GGA-PBEsol predicts that the (10-10) surface plane of rhombohedral magnesium zinc oxide (MgZnO2) (R-3m) (film 4.3 angstroms in thickness) has an electron affinity of 3.21 eV. GGA-PBEsol predicts that the (110) surface plane of tetragonal RuCoGeSi (P4mm) (film 8.8 angstroms in thickness) has a specific surface energy of 1.45 J/m². GGA-PBE predicts that a neutral native Cu interstitial in trigonal Cu-Al compound Cu2Al3 (P-3m1) (45-atom supercell, Al-rich conditions) (remark: doubtful) has an energy of formation of 0.41 eV. PBEsol+D3 gives substitutional In on the Zn site (site 1 of 2) in 4H-zinc monosulfide (1-in-16 replacement) (remark: doubtful: it includes the strain energy of another functional's geometry) a substitutional energy of 1.78 eV. LDA predicts that defect chalcopyrite cadmium gallium telluride (I-4) has a cell volume per atom of 30.8 Å^3/atom. Measurements on CdGa2Te4 (I-4) find a volume of 31.32 Å³/atom (diffraction). SevenNet-0 (machine-learned potential) predicts that the (11-20) surface plane of rhombohedral perovskite cesium tribromogermanate (film 12.0 angstroms in thickness) has a specific surface energy of 0.03 J/m². r²SCAN predicts that the (11-20) surface plane of trigonal tantalum vanadium carbide (TaVC) (P3m1) (film 4.5 angstroms in thickness) has an electronic DOS in a window of about ±0.2 eV centered on the Fermi energy of 0.851 states/eV per atom. GGA-PBE predicts that monoclinic In2AlBN4 (Cm) (remark: doubtful) has a ⟨ε∞⟩ of 8.169 and a long-wavelength index of refraction (isotropic average) of 2.858. GGA-PBE predicts that the (001) surface of Hf3C2N (I4/mmm) (6.9 Å film) has an electronic DOS in a window of about ±0.2 eV centered on the Fermi energy of 0.209 states/eV per atom. r²SCAN gives the (110) surface plane of tetragonal Co-Ni-Al compound CoNi4Al5 (P4/mmm) (film 8.0 angstroms in thickness) a work function of 4.81 eV. r²SCAN predicts that the (0001) surface of Al2O3 (P3121) (5.5 Å film) has an IP of 7.18 eV. GGA-PBE gives hexagonal Nb2BP (P63/mmc) a cell volume per atom of 14.1 Å^3/atom. HSE03 gives YSc3InN5 (Cm) a calculated VBM–CBM gap of 1.30 eV. GGA-PBE predicts that hexagonal indium aluminum tin phosphide (InAlSn4P2) (P-6m2) has an electronic DOS in a window of about ±0.4 eV centered on the Fermi energy of 0.454 states/eV per atom. r²SCAN gives TiMoS3Te (P3m1) (remark: doubtful) a spin polarization around the Fermi energy of 19.56 %. GGA-PBE gives a neutral Sb-on-As antisite defect in orthorhombic AlGa2AsSb2 (Imm2) (30-atom supercell) a mean outward relaxation of the nearest neighbours around the defect of 0.146 Å and a max. displacement of host atoms of 0.162 Å. PW91 gives substitutional Bi on the Sn site in orthorhombic SnGeSi2O8 (Pmmm) (1-in-4 replacement) (remark: doubtful: the moment doesn't fit the electron count, so bands are partly filled on this k-mesh) a M_tot per cell of 0.765 Bohr magnetons and a highest spin moment of any atom of 0.141 Bohr magnetons. GGA-PBEsol gives orthorhombic Ni5TiBSi2 (Amm2) a cell volume per atom of 10.6 Å^3/atom. PBE+D3 gives the (11-20) surface of GaAl3As4 (R3m) (8.0 Å film) an IP of 5.13 eV. GGA-PBE gives the (010) surface plane of monoclinic In-Sn compound InSn (C2/m) (film 5.7 angstroms in thickness) (remark: doubtful: the average over energy may be far from the value at the Fermi level itself, and can even change the other way) an electronic DOS in a window of about ±0.2 eV centered on the Fermi energy of 0.434 states/eV per atom. MACE-MPA-0 (machine-learned potential) predicts that trigonal tungsten aluminum nitride (WAlN2) (P3m1) has a second-order elastic constant C44 of 71.91 GPa, a polycrystalline Poisson's ratio ν (Hill average) of 0.355, a longitudinal wave velocity of the polycrystalline aggregate of 6.065 km/s, a vt (polycrystal) of 2.873 km/s and a ΘD (elastic) of 430.8 K. vdW-DF-cx predicts that PbCdSSe (R3m) has a harmonic average of the effective mass of holes over crystal directions of 0.467 m0. HSE06@PBE predicts that the (010) surface plane of monoclinic Tl3AsSe2S (Cm) (film 9.6 angstroms in thickness) has an IP of 5.08 eV. GGA-PBE predicts that the (100) surface of Si2CGe (Pmn21) (6.7 Å film) has an average nearest-neighbour interatomic distance of 1.985 Å, a distance between the top and bottom atomic planes of the slab of 6.476 Å and a minimum interatomic distance of 1.791 Å. GGA-PBEsol predicts that orthorhombic ferric niobate (FeNbO4) (Cmmm) has a highest spin moment of any atom of 4.080 Bohr magnetons. GGA-PBEsol gives the (10-10) surface plane of 2H-gallium(III) antimonide (film 7.5 angstroms in thickness) a specific surface energy of 0.46 J/m². GGA-PBEsol predicts that the (001) surface plane of C54 titanium disilicide (Fddd) (film 8.5 angstroms in thickness) has an electronic DOS in a window of about ±0.2 eV centered on the Fermi energy of 0.737 states/eV per atom. PET-OMat-S (machine-learned potential) gives the (11-20) surface of GaAlO3 (R3c) (9.8 Å film) a specific surface energy of 1.55 J/m². GGA-PBEsol predicts that the (100) surface plane of tetragonal cobalt zirconium silicide (Co2ZrSi2) (I4/mmm) (film 3.7 angstroms in thickness) has a specific surface energy of 2.65 J/m². GGA-PBE predicts that SnGe2SeTe2 (P3m1) has an electron band mass of 0.31 m0. GGA-PBEsol predicts that the (010) surface plane of orthorhombic Rh-Co compound RhCo2 (Immm) (film 5.4 angstroms in thickness) has a calculated VBM–CBM gap of 0.00 eV. GGA-PBE predicts that the (010) surface plane of orthorhombic cadmium manganese sulfide (Cd2MnS3) (Imm2) (film 12.1 angstroms in thickness) has a highest spin moment of any atom of 4.626 Bohr magnetons.